RhPt3 (space group Pm-3m, #221), under an applied pressure of 4 GPa by SCAN => volume per atom 14 Å³ per atom
monoclinic Lu2O3 (space group C2/m, #12) by r2SCAN => volume per atom 13 Å³ per atom [experiment: Lu2O3 (I213): volume = 13.94 Å³/atom (diffraction)]
Co3NbSi4 (space group R3, #146) by HSE06 => volume per atom 12 Å³ per atom
Pd2Cr3 (space group Fmmm, #69) by MACE-MPA-0 (machine-learned potential) (remark: doubtful: it relaxed to a cell whose proportions differ from the given one's by over 8%) => volume per atom 14 Å³ per atom
SnS (space group Pnma), +1.2% uniaxial strain along [001] by MS0 => volume per atom 25 Å³ per atom [experiment: unstrained SnS (Pnma): volume = 24.31 Å³/atom (diffraction)]
Mo2YLaN6 (space group Amm2, #38), biaxial ε∥ = -1.5%, (010) plane by r2SCAN => volume per atom 14 Å³ per atom
cubic pyrochlore Ta2Ca2O7 by WC => volume per atom 13 Å³ per atom [experiment: volume = 12.67 Å³/atom (diffraction)]
AuLa2 (space group Immm, #71) by r²SCAN+SOC => volume per atom 32 Å³ per atom
YAlF6 (space group Fm-3m), -3% biaxial strain in the (001) plane by mBEEF => volume per atom 15 Å³ per atom
Al3Ni4Ta2Ge3 (space group I4/mmm, #139) by HSE06 => volume per atom 13 Å³ per atom
ordered Ge0.25Si0.75 (space group P3m1, #156), biaxial ε∥ = +1.2%, (0001) plane by PET-OMAD-S (machine-learned potential) => volume per atom 21 Å³ per atom
ordered Sn0.5Ge0.25Si0.25 (space group Pmm2, #25) by LDA => volume per atom 26 Å³ per atom
In2Au (space group I4/mcm, #140) by r2SCAN => volume per atom 22 Å³ per atom [experiment: In2Au (Fm-3m): volume = 22.91 Å³/atom (diffraction)]
Al2Pt5Y (space group I4/mmm, #139) by HSE06 => volume per atom 16 Å³ per atom
YNi2Si2 (space group I4/mmm) by OFR2 => volume per atom 15 Å³ per atom [experiment: volume = 14.97 Å³/atom (diffraction)]
ordered PdTe1.75Se0.25 (space group P3m1, #156) by mBEEF => volume per atom 23 Å³ per atom
Ge2Sn3Si2C (space group Amm2, #38) by HSE06 => volume per atom 23 Å³ per atom
Ga2InN3 (space group P3m1, #156), biaxial ε∥ = +2.4%, (0001) plane by GFN1-xTB (tight binding) => volume per atom 15 Å³ per atom
ordered LiBa0.5Ca0.5Sb (space group P-3m1, #164) by r2SCAN => volume per atom 28 Å³ per atom
ordered Sc0.2Al0.8N (space group I-4m2, #119) by r2SCAN => volume per atom 11 Å³ per atom
WSrCd2O6 (space group C2/m, #12) by r2SCAN => volume per atom 14 Å³ per atom
PbCdBr6 (space group R-3, #148) by BEEF-vdW => volume per atom 34 Å³ per atom
InAgPdNi (space group Pmmm, #47) by MACE-MPA-0 (machine-learned potential) => volume per atom 16 Å³ per atom
LuRu2P2 (space group I4/mmm) by PBEsol => volume per atom 15 Å³ per atom